Calculated properties

NiTh5O8 in P-3m1 was studied in r²SCAN (remark: the magnetic order is undecided), where its net spin moment equals 0.05 μ_B/atom.

Experiment gives Co2HfGa (Fm-3m) a saturation moment per atom of 0.135 μB (at 4.2 or 5 K). Within r²SCAN, Co2HfGa in Fm-3m is found to have a net spin moment of 0.00 μ_B/atom.

Within GGA-PBEsol, Y16Pt7Ge8 in Pm is found to have a net spin moment of 0.00 μ_B/atom.

ErW7Ir2 in P4/mmm was studied in r²SCAN, where its E_f equals -0.13 eV/atom.

Experiment gives SiC (6H, P63mc) a density of 3.21 g/cm³ (calculated from cell, X-ray). Experiment gives SiC (β (cubic), F-43m) a cohesive energy of 6.34 eV per atom. carborundum in P63/mmc was studied in r²SCAN, where its crystal density equals 3.17 g cm⁻³ and its cohesion energy equals 6.33 eV/atom.

Within r²SCAN, Sc2Hf3N6 in C2/m is found to have a crystal density of 8.54 g cm⁻³ and a cohesion energy of 7.02 eV/atom.

a (110)-oriented Y2Ni4Ga3 surface in Cmce (spin polarization neglected) was studied in r²SCAN, where its electron work function equals 3.77 eV.

Within r²SCAN, a dilute Cu solute in V2Fe in I4/mmm is found to have a dissolution energy of copper of 0.73 eV, a heat of solution of copper at its solubility limit of 0.73 eV, a lattice volume change per dissolved copper atom of -1.1 Å3 and a change in heat of solution ΔH_sol on going from the elemental reference to saturation of 0.00 eV.

In experiments on YTaO4 (C2/c), the optical gap is 5.0 eV (single crystal, absorption edge from Tauc plots of polarized transmittance). Within evGW0 from r2SCAN, M-yttrium orthotantalate is found to have a minimum direct band gap (evGW0) of 6.78 eV.

The (120) surface of Li3SbSe4 in Pmn21 was studied in r2SCAN+rVV10, where its E_surf equals 0.31 J/m^2.

Experimentally, Cd0.8Zn0.2O (alloy, Fm-3m) has an optical gap of 2.52 eV (film, Optical gap). Within HSE06, Cd4ZnO5 in R3m is found to have a calculated lowest direct bandgap of 1.08 eV and a bandgap calculated with spin–orbit coupling (SOC) of 1.07 eV.

a (100)-oriented rock-salt lead monoselenide surface in Fm-3m was studied in r²SCAN, where its IP equals 4.61 eV.

Within RPA on RPBE's orbitals, for r2SCAN+rVV10's lowest face, calcium-intercalated graphite (CaC6) is found to have a surface energy in the random phase approximation of 0.40 J/m^2.

Within r2SCAN+rVV10, In3AsTe3 in I-43m is found to have a net spin moment of 0.00 μ_B/atom.

Pb2RuIrO7 in Imma was studied in r²SCAN, where its E_f equals -1.14 eV/atom.

Pb2BiTe4 in C2/m was studied in r2SCAN+rVV10, where its crystal density equals 7.73 g cm⁻³, its cohesion energy equals 2.99 eV/atom and its electronic DOS g(EF) equals 0.366 per eV per atom.

rhombohedral potassium metaniobate was studied in r2SCAN for the defects, against the other code's G0W0 band edges, where its p-type pinning level above the G0W0 valence band edge equals 1.32 eV and its n-type doping limit below the G0W0 CBM equals -0.68 eV.

ZnIn2Se2S2 in F-43m was studied in r²SCAN, where its crystal density equals 5.28 g cm⁻³, its energy relative to competing phases equals 38 meV atom⁻¹ and its cohesion energy equals 3.22 eV/atom.

InAlI3 in P21/c was studied in HSE06, where its calculated band gap Eg equals 3.15 eV.

Within r²SCAN, Li8Ag31AuF40 in P1 is found to have a bulk modulus B of 60 GPa.

Tl4AgNb3O14 in R-3m was studied in r²SCAN, where its E_f equals -1.75 eV/atom.

Within r²SCAN, Mn3TiN4 in Pm-3m (remark: the magnetic order is undecided) is found to have a maximum atomic magnetic moment μ_max of 3.36 μ_B, a Js of 0.55 T and an absolute spin polarisation at the Fermi level of 2 %.

Within r2SCAN+rVV10, Li4Zn2InSbS8 in P2 is found to have a calculated band gap Eg of 1.42 eV.

Within r2SCAN+rVV10, Sn3O2F2 in Pnma is found to have a net spin moment of 0.00 μ_B/atom.